Calculated properties

| formula | space group | functional | remark | formation energy [eV/atom] | measured |
|---|---|---|---|---|---|
| PbCaZr2O6 (lead calcium zirconium oxide) | #160 | DFT (PBE) | doubtful: it includes the strain energy of another functional's geometry | -2.83 | - |
| Pb2SSe | #227 | DFT (PBEsol) | - | -0.54 | - |
| GeBiSb3Te7 | P3m1 | PET-OMAD-S (machine-learned potential) | doubtful: it includes the strain energy of another functional's geometry | -0.14 | - |
| CoNiTi2O6 (cobalt nickel titanium oxide) | #146 | LAK | doubtful: it includes the strain energy of another functional's geometry | -2.57 | - |
| In2Al3P5 (indium aluminum phosphide) | #160 | DFT (PBE) | - | -0.46 | - |
| Li2NbAsO6 | R3 | DFT (PBEsol) | - | -2.08 | - |
| Ni-Ag-Ir compound NiAgIr2 | #99 | DFT (PBE) | - | 0.16 | - |
| Cs2HBr | #123 | SCAN | - | -1.16 | - |
| GePSe3 | #14 | vdW-DF2 | - | -0.16 | - |
| NbN | Fm-3m | DFT (PBEsol) | doubtful: it includes the strain energy of another functional's geometry | -1.19 | NbN (phase not stated): formation enthalpy = -56.2 kcal/mol, or -1.22 eV/atom (298 K) |
| HfZrGe2O8 | Amm2 | SCAN | doubtful: it includes the strain energy of another functional's geometry | -2.60 | - |
| MnP-type manganese arsenide | - | DFT (PBE) | not the ground state | -0.24 | MnAs (P63/mmc): formation enthalpy = -59.9 kJ/mol (powder) |
| BaPbTiSnO6 | Aem2 | SevenNet-l3i5 (machine-learned potential) | - | -2.22 | - |
| Zn2SSe | #156 | PET-OMAD-S (machine-learned potential) | - | -0.74 | - |
| yttrium niobate (YNbO4) | #115 | SevenNet-0 (machine-learned potential) | - | -2.90 | - |
| NaBaLaTeO6 | #216 | r2SCAN meta-GGA | - | -2.41 | - |
| LaLu2AlO6 (lanthanum lutetium aluminum oxide) | #31 | r2SCAN meta-GGA | - | -3.50 | - |
| Li5AgCl6 (lithium silver chloride) | #12 | PET-MAD-S 1.6 (machine-learned potential) | - | -1.84 | - |
| Ni-Cu-Al compound Ni2Cu3Al3 | #99 | MACE-MPA-0 (machine-learned potential) | - | -0.22 | - |
| In2GaAsSb2 | #156 | DFT (PBEsol) | - | -0.10 | - |
| GaSbSeTe2 | #160 | DFT (PBE) | doubtful: it includes the strain energy of another functional's geometry | -0.18 | - |
| Ga4Se3S | #187 | PET-MAD-S 1.6+D3(BJ) (machine-learned potential) | - | -0.72 | - |
| HfTi7Si8 (hafnium titanium silicide) | #6 | DFT (PBEsol) | - | -0.84 | - |
| Ru3PtPdSi5 | P4mm | MACE-MPA-0 (machine-learned potential) | - | -0.47 | - |